Mn3FeSi6 in Pcc2, no spin by r²SCAN -> volume 12.0 Å^3/atom
tetragonal Na₂Zn₂O₃ in P4₁2₁2 by r²SCAN -> volume 12.9 Å^3/atom [expt.: Na2Zn2O3 (P21/c): volume 12.91 Å³/atom (diffraction)]
trigonal Mn₂InTiTe₅ in P3 by r2SCAN+rVV10 -> volume 30.9 Å^3/atom
Cu3Nb2N3S in P1, no spin by r2SCAN+rVV10 -> volume 12.0 Å^3/atom